Simulation summary

r2SCAN meta-GGA gives VNiGe [P-6m2] (+4.5% shear strain between [0001] and [1-100]) an average nearest-neighbor distance of 2.420 Å, a distance from vanadium to the closest atom in its first coordination shell of 2.633 Å and a maximum first-shell bond length around vanadium of 2.741 Å. PBE0 gives Pb2Y2ZnW2O12 [R-3] (+1% biaxial strain in the (0001) plane, other dimensions held) a theoretical VBM–CBM gap of 4.5 eV. r2SCAN+rVV10 predicts that trigonal Pt4TiSSe9 [P3m1] has a lowest optical-branch frequency at the BZ center (negative for an imaginary mode) of 15.85 cm^-1. HSE06 hybrid DFT gives BeCdHgTe3 [Cm] a formation energy per atom of -0.4 eV/atom. DFT (PBEsol) gives triclinic TeSe3O [P1] ((001) in-plane biaxial strain of -1.5%) a maximum first-shell bond length around selenium of 2.766 Å and a strain perpendicular to the (001) plane of 0.871 %. DFT (PBEsol) predicts that LiAgCu4Ga2S8 [Amm2] (-1% biaxial strain in the (010) plane) has an atomic volume of 18 Å³ per atom. DFT-LDA predicts that tetragonal FeCo2PtN [P4/mmm] ((001) in-plane biaxial strain of +1%) has a magnetic moment per atom of 1.1 μB per atom. DFT (PBEsol) predicts that orthorhombic CoNi5 [Cmmm] has a magnetic moment per atom of 0.8 μB per atom. HSE06 hybrid DFT predicts that tetragonal Mn3CoFe6Ni6 [I4mm] (uniaxial [001] strain of +3%, laterally clamped) has a magnetic moment per atom of 2.2 μB per atom. PBEsol+DMFT predicts that tetragonal MnRuSe2 [P-4m2] has a largest long-lived d-shell local moment in the paramagnetic state of 2.630 Bohr magnetons and a largest instantaneous d-shell magnetic moment of 3.098 Bohr magnetons. DFT (PBEsol) predicts that monoclinic Y4CoPtPd [P2/m] has an atomic volume of 22 Å³ per atom. DFT (PBEsol) gives CoPdSi2 [P4mm] a lowest optical-branch frequency at the BZ center (negative for an imaginary mode) of 159.7 cm^-1, a reflectance at 589 nm of 47.95 %, a n(589 nm) of 3.292, a 589 nm extinction coefficient of 2.622, a n(193 nm) of 1.901 and a 193 nm extinction coefficient of 2.401. rVV10 predicts that rhombohedral TiMoS3Se [R3m] (remark: without LO-TO splitting) has a highest-frequency Γ mode without LO–TO splitting of 397 cm^-1. CHGNet 0.3.0 (machine-learned potential) predicts that UIr [P21/c] has an atomic volume of 20 Å³ per atom. In experiments on UIr (P21), the volume is 20.57 Å³/atom (diffraction). r2SCAN meta-GGA gives tetragonal strontium metatantalate (SrTa2O6) [P4/mmm] an atomic volume of 14 Å³ per atom. When SrTa2O6 (Pnma) is measured, the volume is 13.12 Å³/atom (diffraction). r2SCAN meta-GGA gives monoclinic Na2ScAsSe2S2 [P2/m] (keeping the Na2ScSbSe2S2 lattice) (remark: doubtful) an effective mass of electrons of 0.28 m₀.